Computed values

Within r2SCAN, Cs4Na2Tl2Pb7 in #5 is found to have an atomic volume of 47.3 Å³ per atom.
Within the learned potential PET-MAD, at its own relaxed structure and not DFT's, barium aluminum oxide in #122 is found to have a MLIP-relaxed volume of 14.30 Å³ per atom, a MLIP formation energy (MLIP-relaxed structures) of -3.176 eV per atom and a MLIP energy above competing phases (MLIP-relaxed structures) of 161 meV atom⁻¹. Experimentally, BaAl2O4 (P6322) has a volume of 14.88 Å³/atom (diffraction). Experimentally, BaAl2O4 (hexagonal, P63) has a formation enthalpy of -2324.2 kJ/mol, or -3.4412 eV/atom (298 K).
Pb2Th3O8 in #139 (compare: mixture) was studied in PBE, where its PBE-optimized volume equals 17.29 Å³ per atom and its GGA-PBE formation energy E_form equals -3.002 eV per atom.
Within r2SCAN, K2SnIrO6 in Fm-3m is found to have an atomic volume of 12.6 Å³ per atom.
Within r2SCAN, GdInO3 in P63cm is found to have a density of 7.38 g cm⁻³, an energy relative to the most stable decomposition products of -5 meV atom⁻¹ and a cohesion energy of 5.78 eV per atom.
CaLuIr4B4 in #22 was studied in r2SCAN, where its ΔHf equals -0.77 eV per atom.
Within PBEsol, antifluorite dilithium oxide (compare: elements) is found to have an electronic band gap from the PBE functional revised for solids (PBEsol) of 4.88 eV. As measured, Li2O (Fm-3m) has a band gap of 8.0 eV.
iron diantimonide in #58 was studied in r2SCAN, where its density equals 7.84 g cm⁻³, its energy relative to the most stable decomposition products equals 72 meV atom⁻¹, its cohesion energy equals 3.18 eV per atom and its density of states at the Fermi energy equals 0.20 per eV per atom. When it is measured, the density is 8.16 g/cm³ (loellingite, 298 K).
Within r2SCAN+rVV10, CuZnI3 in #20 is found to have an atomic volume of 31.9 Å³ per atom.
HfAl2 in #191 was studied in r2SCAN, where its density equals 7.39 g cm⁻³, its cohesion energy equals 4.90 eV per atom and its density of states at the Fermi energy equals 0.39 per eV per atom. When HfAl2 (P63/mmc) is measured, the density is 7.532 g/cm³ (X-ray).
Within r2SCAN+U, GdCrO3 in Imma is found to have a site magnetic moment (max.) of 6.85 μ_B, a saturation magnetisation μ_0M_s of 0.00 T and a min(E_non-FM) − EFM of -26.7 meV per magnetic atom.
Within HSE06, Ba2PI in #166 is found to have a ΔHf of -1.63 eV per atom.
LaGeCl7 in #147 was studied in HSEsol, where its net magnetization equals 0.00 Bohr magnetons per atom.
Bi2CuO4 in P21/c was studied in r2SCAN, where its ΔHf equals -1.06 eV per atom.
Within optB86b-vdW, BaRhSi in P213 is found to have a net magnetization of 0.00 Bohr magnetons per atom.
zinc selenogallate in #111 was studied in r2SCAN+rVV10, where its atomic volume equals 23.6 Å³ per atom.